Computed values

When ZnSnSSe (space group Amm2) (at 6 GPa) is calculated with PBEsol, the V/N is 19 Å^3/atom.

When orthorhombic NiSiTi (space group Pnma) (under 3 GPa pressure) is calculated with PET-MAD-S 1.6 (machine-learned potential), the V/N is 13 Å^3/atom. Experiment gives NiSiTi (Pnma) at ambient pressure a volume of 13.19 Å³/atom (diffraction).

We ran PBEsol on NaAu2N (space group P4/mmm) and found that its V/N is 21 Å^3/atom.

We ran PBEsol on PdNi2 (space group P-3m1) and found that its V/N is 12 Å^3/atom.